First-principles data

Formula	Space group	System	Method	Remark	Result	lab value
L10 FePt	P4/mmm	-	DFT (PBEsol)	-	density of states within about 0.2 eV of the Fermi level 0.678 states/eV per atom; mean Fermi velocity 5.008 10⁵ m/s; spin polarisation near the Fermi level -42.70 %; largest spin moment on one atom 3.006 μB	ordered moment = 2.8 μB (for Fe, by neutron diffraction, on a bulk sample)
hexagonal tricobalt nitride	-	-	RPBE	-	density of states within about 0.2 eV of the Fermi level 1.219 states/eV per atom; spin polarisation near the Fermi level -55.33 %; largest spin moment on one atom 1.022 μB	-
SiTi	I-4m2	-	DFT (PBEsol)	-	density of states within about 0.2 eV of the Fermi level 0.404 states/eV per atom; mean Fermi velocity 3.967 10⁵ m/s	-
WMo₃N₄	P3̄m1, No. 164	-1.5% uniaxial strain along [0001]	DFT (PBEsol)	-	density of states within about 0.2 eV of the Fermi level 0.359 states/eV per atom; energy relative to the unstrained cell 5.337 meV/atom; uniaxial stress, positive in tension -11.13 GPa	-
Mn₂PBr	R3m, No. 160	at 2 GPa	DFT (PBEsol)	not the ground state	density of states within about 0.2 eV of the Fermi level 0.713 states/eV per atom; mean Fermi velocity 1.732 10⁵ m/s; spin polarisation near the Fermi level -44.44 %; largest spin moment on one atom 3.769 μB	-
Sn₇C	Amm2, No. 38	-	PBE+SOC	-	density of states within about 0.2 eV of the Fermi level 0.275 states/eV per atom	-
SbGaSe₂Te	Cm, No. 8	-1.5% biaxial strain in the (100) plane	vdW-DF-cx	-	density of states within about 0.2 eV of the Fermi level 0.326 states/eV per atom	-
HfWO₄	P4/mmm, No. 123	+0.75% uniaxial strain along [001]	DFT (PBE)	-	density of states within about 0.2 eV of the Fermi level 0.737 states/eV per atom	-
eta-diiron carbide	-	+3% biaxial strain in the (100) plane	BLYP	-	density of states within about 0.2 eV of the Fermi level 0.825 states/eV per atom; spin polarisation near the Fermi level -56.21 %; largest spin moment on one atom 1.662 μB	-
Ni3Sn2Bi2	C2/m	+4.5% biaxial strain in the (001) plane	DFT (PBEsol)	doubtful: the cell's symmetry or starting geometry may have kept it from a lower structure	density of states within about 0.2 eV of the Fermi level 0.526 states/eV per atom; energy relative to the unstrained cell 29.56 meV/atom; mean in-plane stress, positive in tension 5.230 GPa	-
gamma-TiCu	P4/nmm	+2.25% biaxial strain in the (001) plane	DFT (PBE)	-	density of states within about 0.2 eV of the Fermi level 0.604 states/eV per atom; mean Fermi velocity 3.740 10⁵ m/s	-
TiTaNbC₃	P3m1, No. 156	-	r2SCAN meta-GGA	-	density of states within about 0.2 eV of the Fermi level 0.299 states/eV per atom	-
Na₄ZnTe₂Cl₂	I4/mmm, No. 139	-	r2SCAN+SOC	-	density of states within about 0.2 eV of the Fermi level 0.159 states/eV per atom	-
W₃Ta	P2/m, No. 10	-	DFT (PBE)	-	density of states within about 0.2 eV of the Fermi level 0.351 states/eV per atom; mean Fermi velocity 7.527 10⁵ m/s; shear modulus (Hill average) 126.3 GPa; Young's modulus (Hill average) 329.1 GPa; Drude plasma energy (mean over directions) 6.379 eV; resistivity times mean free path, ρλ (mean over directions) 10.81 10⁻¹⁶ Ω m²	-
Al₂Au	I4/mcm, No. 140	+1.5% biaxial strain in the (110) plane	DFT (PBEsol)	-	density of states within about 0.2 eV of the Fermi level 0.364 states/eV per atom; energy relative to the unstrained cell 2.887 meV/atom; mean in-plane stress, positive in tension 1.244 GPa	-
face-centered cubic palladium	-	-	DFT (PBEsol)	-	density of states within about 0.2 eV of the Fermi level 2.136 states/eV per atom; mean Fermi velocity 2.955 10⁵ m/s; shear modulus (Hill average) 54.68 GPa; Young's modulus (Hill average) 150.8 GPa; elastic constant C11 250.2 GPa; elastic constant C12 186.8 GPa	shear modulus = 44 GPa (ultrasonic pulse-echo overlap), Young's modulus = 117 GPa (99.5% purity), C11 = 226.51 GPa (single crystal, 220 K), C12 = 176.04 GPa (fcc, single crystal, 300 K, adiabatic)